Simulation summary

tetragonal Hf4Sr2PbBaO12 (I4/mmm) | DFT-PBE | calculated energy gap 3.49 eV
β-Si3N4 (P63/m), (10-10)-plane biaxial strain: -1.6% | non-SCC DFTB (tight binding) | mean atomic volume 10.3 Å³ per atom; vs measured: unstrained Si3N4 (P63/m): volume = 10.40 Å³/atom (295 K, diffraction)